DFT results

We ran HSE12 on Cu₂As [Fm3̄m, cubic] and found that its density of states within about 0.2 eV of the Fermi level is 0.311 states/eV per atom and its mean Fermi velocity is 10.06 10⁵ m/s.
We ran HSE on γ′-Ni3Al [Pm-3m] (-1% uniaxial strain along [001]) and found that its density of states within about 0.2 eV of the Fermi level is 0.216 states/eV per atom, its spin polarisation near the Fermi level is 18.74 %, its largest spin moment on one atom is 0.526 μB, its energy relative to the unstrained cell is 0.411 meV/atom and its uniaxial stress, positive in tension is -1.276 GPa. In the lab, unstrained Ni3Al (cubic Cu3Au type (L1_2), Pm-3m) shows an ordered moment of 0.075 μB (for Ni, magnetisation).
When TaRh₂ [Cmmm, orthorhombic] ((001) biaxial strain, ε = +0.8%) is calculated with HSE, the density of states within about 0.2 eV of the Fermi level is 0.310 states/eV per atom, the energy relative to the unstrained cell is 2.507 meV/atom and the mean in-plane stress, positive in tension is 3.350 GPa.
When Cu3Au-type Pt₃Sn is calculated with BEEF-vdW, the density of states within about 0.2 eV of the Fermi level is 0.312 states/eV per atom and the mean Fermi velocity is 2.840 10⁵ m/s.
When Hf₃BN₂ [Immm, orthorhombic] is calculated with GGA-PBEsol, the density of states within about 0.2 eV of the Fermi level is 0.237 states/eV per atom.
We ran HSE on TiAuZn₂ [Fm3̄m, cubic] and found that its density of states within about 0.2 eV of the Fermi level is 0.552 states/eV per atom, its mean Fermi velocity is 3.863 10⁵ m/s, its shear modulus (Hill average) is 33.33 GPa, its Young's modulus (Hill average) is 92.06 GPa, its elastic constant C11 is 146.1 GPa and its elastic constant C12 is 120.5 GPa.
We ran HSE on tungsten tetraboride (WB₄) [P6₃/mmc, hexagonal] and found that its density of states within about 0.2 eV of the Fermi level is 0.081 states/eV per atom.
When Y₂PtGe [Amm2, orthorhombic] is calculated with r²SCAN, the density of states within about 0.2 eV of the Fermi level is 0.444 states/eV per atom and the mean Fermi velocity is 4.186 10⁵ m/s.
When ScAgCd₂ [Fm3̄m, cubic] is calculated with r²SCAN, the density of states within about 0.2 eV of the Fermi level is 0.426 states/eV per atom and the mean Fermi velocity is 5.929 10⁵ m/s.
We ran GGA-PBEsol on Au₃AgBi₂ [I4/mmm, tetragonal] and found that its density of states within about 0.2 eV of the Fermi level is 0.419 states/eV per atom, its elastic constant C11 is 105.0 GPa, its elastic constant C12 is 105.7 GPa, its elastic constant C13 is 40.24 GPa, its elastic constant C33 is 186.3 GPa and its elastic constant C44 is -7.97 GPa.
We ran HSE on BaLa₃Pd [I4mm, tetragonal] and found that its density of states within about 0.2 eV of the Fermi level is 1.518 states/eV per atom.
We ran r²SCAN on Cs₂BaPtO₄ [I4̄m2, tetragonal] and found that its density of states within about 0.2 eV of the Fermi level is 1.318 states/eV per atom.
When HfMoS₃Te [P3m1, trigonal] (at the lattice parameters of TiMoS₃Te) is calculated with mBEEF, the density of states within about 0.2 eV of the Fermi level is 0.290 states/eV per atom.
When Ga₂NAs [P3m1, trigonal] ((0001) biaxial strain, ε = -0.5%) is calculated with rMS-RPBEl, the density of states within about 0.2 eV of the Fermi level is 0.138 states/eV per atom, the energy relative to the unstrained cell is 0.268 meV/atom and the mean in-plane stress, positive in tension is -0.620 GPa.
When HfRu₄Pt [F4̄3m, cubic] is calculated with DFT-LDA, the density of states within about 0.2 eV of the Fermi level is 1.583 states/eV per atom.
When ScInGaAl [Pmmm, orthorhombic] is calculated with DFT-LDA, the density of states within about 0.2 eV of the Fermi level is 0.442 states/eV per atom.